Computed values

B2 CoFe by GGA-PBEsol -> unit-cell edge length a 2.801 Å, crystal density 8.677 g/cc, mean NN distance 2.425 Å; vs lab value: a = 2.856 Å (wairauite), density 8.23 g/cm³ (wairauite, calculated from X-ray cell)
ordered Si0.5Ge0.5 (space group Cm, No. 8), uniaxial strain ∥ [010]: -2.4% by GGA-PBEsol -> unit-cell edge length a 20.44 Å, unit-cell edge length b 3.838 Å, c-axis length 5.603 Å, crystal density 3.954 g/cc, mean NN distance 2.375 Å, shortest Ge–X distance (X in the first shell) 2.384 Å
Nb2AsP (space group Pc), -3% biaxial strain in the (001) plane by GGA-PBEsol -> unit-cell edge length a 4.639 Å, unit-cell edge length b 9.268 Å, c-axis length 6.344 Å, crystal density 7.631 g/cc, mean NN distance 2.492 Å, shortest As–X distance (X in the first shell) 2.523 Å
ZnSiCl6 (space group R-3, No. 148) by r²SCAN -> unit-cell edge length a 5.946 Å, c-axis length 16.06 Å, crystal density 3.102 g/cc, mean NN distance 2.258 Å
HgPNI2 (space group Amm2, No. 38), 2 GPa by rev-vdW-DF2 -> unit-cell edge length a 3.873 Å, unit-cell edge length b 10.18 Å, c-axis length 6.998 Å, crystal density 6.008 g/cc, mean NN distance 2.232 Å, shortest I–X distance (X in the first shell) 3.012 Å
Si5C3Ge2 (space group Imm2), +2% biaxial strain in the (001) plane by r²SCAN -> unit-cell edge length a 3.392 Å, unit-cell edge length b 17.35 Å, c-axis length 4.832 Å, crystal density 3.757 g/cc, mean NN distance 2.023 Å, shortest Ge–X distance (X in the first shell) 2.290 Å
In5Sb4Bi (space group I-4m2, No. 119) by GGA-PBE -> unit-cell edge length a 4.726 Å, c-axis length 33.34 Å, crystal density 5.665 g/cc, mean NN distance 2.886 Å
IrCoAl2 (space group P4/mmm), +3.6% uniaxial strain along [001] by GGA-PBEsol -> unit-cell edge length a 2.889 Å, c-axis length 6.005 Å, crystal density 10.11 g/cc, mean NN distance 2.509 Å, shortest Co–X distance (X in the first shell) 2.482 Å, d_max from Co to its first coordination shell 2.482 Å
InGa2Al3N6 (space group Cm, No. 8) by GGA-PBEsol -> unit-cell edge length a 11.78 Å, unit-cell edge length b 3.196 Å, c-axis length 7.611 Å, crystal density 5.032 g/cc, mean NN distance 1.923 Å, β (conventional cell) 105.0 degrees
ZnSiSb2 (space group P4/mmm) by GGA-PBEsol -> unit-cell edge length a 3.534 Å, c-axis length 6.685 Å, crystal density 6.702 g/cc, mean NN distance 2.989 Å
HfTiO4 (space group C2/m), -1.5% uniaxial strain along [010] by GGA-PBEsol -> unit-cell edge length a 10.85 Å, unit-cell edge length b 3.820 Å, c-axis length 7.749 Å, crystal density 6.433 g/cc, mean NN distance 1.958 Å, shortest Hf–X distance (X in the first shell) 1.993 Å; vs lab value: unstrained HfTiO4 (Pbcn): density 7.21 g/cm³
ZrTi2Cd2Sn2 (space group Fmmm, No. 69) by GGA-PBE -> unit-cell edge length a 5.718 Å, unit-cell edge length b 10.01 Å, c-axis length 10.15 Å, crystal density 7.429 g/cc, mean NN distance 2.882 Å
Fe (space group I4/mmm) by GGA-PBE -> unit-cell edge length a 2.419 Å, c-axis length 3.676 Å, crystal density 8.624 g/cc, mean NN distance 2.419 Å; vs lab value: Fe (bcc, Im-3m): density 7.88 g/cm³ (298 K)
ordered Sn0.5Ge0.5S2, atomically thin sheet, uniaxial strain of -1% in the sheet plane, transverse to the shortest primitive vector by GGA-PBE -> unit-cell edge length a 3.579 Å, unit-cell edge length b 6.136 Å, mean NN distance 2.466 Å, vertical height h between the lowest and highest atoms 2.916 Å, shortest S–X distance (X in the first shell) 2.431 Å, d_max from S to its first coordination shell 2.567 Å
MnCu5 (space group P2/m, No. 10), uniaxial strain ∥ [001]: +2.25% by GGA-PBE -> unit-cell edge length a 4.459 Å, unit-cell edge length b 2.589 Å, c-axis length 6.490 Å, crystal density 8.260 g/cc, mean NN distance 2.575 Å, shortest Cu–X distance (X in the first shell) 2.573 Å
delafossite CuInO2 (space group R-3m) by GGA-PBEsol -> unit-cell edge length a 3.310 Å, c-axis length 17.31 Å, crystal density 6.380 g/cc, mean NN distance 1.915 Å, shortest O–X distance (X in the first shell) 1.824 Å, d_max from O to its first coordination shell 1.824 Å; vs lab value: a = 3.29, c = 17.39 Å (3-layer polytype, powder)
ordered NaCl0.8Br0.2 (space group R-3m, No. 166) by GGA-PBEsol -> unit-cell edge length a 4.013 Å, c-axis length 49.17 Å, crystal density 2.445 g/cc, mean NN distance 2.828 Å, shortest Br–X distance (X in the first shell) 2.922 Å, d_max from Br to its first coordination shell 2.922 Å
ordered Hf0.4Zr0.6O2 (space group C2/m, No. 12) by r²SCAN -> unit-cell edge length a 11.33 Å, unit-cell edge length b 5.068 Å, c-axis length 8.013 Å, crystal density 8.067 g/cc, mean NN distance 2.186 Å, β (conventional cell) 135.0 degrees
LaCuOS (space group P4/nmm, No. 129) by GGA-PBEsol -> unit-cell edge length a 3.936 Å, c-axis length 8.381 Å, crystal density 6.408 g/cc, mean NN distance 2.360 Å, shortest S–X distance (X in the first shell) 2.381 Å, d_max from S to its first coordination shell 2.381 Å; vs lab value: a = 3.996, c = 8.517 Å (powder, X-ray diffraction), density 6.14 g/cm³ (measured density)
high tridymite (SiO2), (0001) plane strained biaxially by +1.2% by GGA-PBEsol -> unit-cell edge length a 5.322 Å, c-axis length 8.508 Å, crystal density 1.912 g/cc, mean NN distance 1.616 Å, shortest Si–X distance (X in the first shell) 1.610 Å, d_max from Si to its first coordination shell 1.621 Å; vs lab value: unstrained SiO2 (high tridymite, P63/mmc): density 2.2 g/cm³ (given as specific gravity); unstrained SiO2 (tridymite, P63/mmc): a = 5.046, c = 8.256 Å
CaFeF5 (space group P21/c) by PBE+U -> unit-cell edge length a 5.574 Å, unit-cell edge length b 10.23 Å, c-axis length 7.708 Å, β (conventional cell) 110.0 degrees; vs lab value: a = 5.492, b = 10.076, c = 7.599 Å (single crystal, single-crystal X-ray diffraction, on the paper's own axes)
LiMnF4 (space group Pbcn, No. 60) by PBE+U -> unit-cell edge length a 4.608 Å, unit-cell edge length b 11.32 Å, c-axis length 5.118 Å
CsRbSnI6 (space group F-43m, No. 216), (111) plane strained biaxially by -1.5% by GGA-PBEsol -> unit-cell edge length a 11.43 Å, crystal density 4.895 g/cc, mean NN distance 3.117 Å, shortest Sn–X distance (X in the first shell) 2.863 Å, d_max from Sn to its first coordination shell 2.863 Å, out-of-plane strain normal to (111) 0.905 %
cubic perovskite CsCaF3 (space group Pm-3m) by GGA-PBEsol -> unit-cell edge length a 4.496 Å, crystal density 4.201 g/cc, mean NN distance 2.434 Å; vs lab value: a = 4.522 Å (perovskite)